wurtzite GaAs (space group P6₃mc), -1.5% biaxial strain in the (0001) plane by MS2 → calculated energy band gap 0.90 eV; vs lab value: unstrained GaAs (sphalerite, F-43m): band gap 1.42 eV (298 K)
CdZnSiTe₄ (space group Aem2) by PBE0@PBE → calculated energy band gap 2.73 eV
AgNiCu₂ (space group R3̄m) by DFT (PBEsol) → calculated energy band gap 0.00 eV
ZrS₂, isolated sheet, -1% biaxial strain in its plane by DFT (PBEsol) → calculated energy band gap 0.90 eV
Hf₂TiS₆, isolated sheet, +1.5% biaxial strain in its plane by DFT (PBEsol) → calculated energy band gap 0.63 eV
NaAlSi₂O₆ jadeite, +1.5% biaxial strain in the (001) plane, other dimensions held by PBE+D3 → calculated energy band gap 5.31 eV
H2CdO2 (space group P-3m1), -1.5% uniaxial strain along [0001], other dimensions held by HSE06@PBE → calculated energy band gap 3.21 eV; vs lab value: H2CdO2 (P-3m1): band gap 4.45 eV (nanostructure, 40 nm, optical absorption)
CoNi₅O₆ (space group P3̄m1), +2.4% biaxial strain in the (0001) plane, other dimensions held by AM05 → calculated energy band gap 0.00 eV
W₂V₂S₇Se (space group Pm), on the lattice of W2Mo2S7Se by PBE+D3(BJ) → calculated energy band gap 0.00 eV
cubic KNbO₃, -1% biaxial strain in the (001) plane by DFT (PBE) → calculated energy band gap 1.59 eV
HfTiCN (space group P3m1), on the lattice of HfZrCN by PBE+SOC → calculated energy band gap 0.00 eV
TiRuIrAl (space group P4mm), +2.4% biaxial strain in the (110) plane by DFT (r2SCAN) → calculated energy band gap 0.00 eV
Si2GeO6 (space group C222), -2% biaxial strain in the (001) plane by HSE06@PBE → calculated energy band gap 6.68 eV
Mn₂PI (space group Cm), -1% uniaxial strain along [100] by DFT (PBE) → calculated energy band gap 0.35 eV
LaPb₂NbO₆ (space group Amm2), -1.5% biaxial strain in the (001) plane by HSE06@PBE → calculated energy band gap 3.92 eV
Ta₂O₅ (space group Cm), +1.6% uniaxial strain along [001], other dimensions held by DFT (PBE) → calculated energy band gap 2.98 eV; vs lab value: unstrained Ta2O5 (phase not stated): band gap 3.85 eV (crystalline)
CuAu-I ordered InGaAs2 (space group P-4m2) by hybrid DFT (HSE06) → calculated energy band gap 0.39 eV; vs lab value: Ga0.5In0.5As (alloy, F-43m): band gap 0.81 eV
ScFeRh (space group Imma), -3% biaxial strain in the (001) plane by DFT (PBE) → calculated energy band gap 0.00 eV
Hf₂ZrGeO₈ (space group Amm2) by DFT (PBE) → calculated energy band gap 2.48 eV
wurtzite AlP (space group P6₃mc), +1% uniaxial strain along [11-20] by DFT-LDA → calculated energy band gap 1.70 eV; vs lab value: unstrained AlP (F-43m): band gap 2.42 eV (298 K)
Ge₄OS₃ (space group Pm), -2.4% uniaxial strain along [010] by HSE06@PBE → calculated energy band gap 1.44 eV
MgZnTe2 (space group P3m1) by PBE0 → calculated energy band gap 2.93 eV
ReMoS2Te2 (space group P3m1) by LDA (VWN) → calculated energy band gap 0.00 eV
CrMoN2 (space group P3m1), -2% uniaxial strain along [1-100] by DFT-LDA → calculated energy band gap 0.00 eV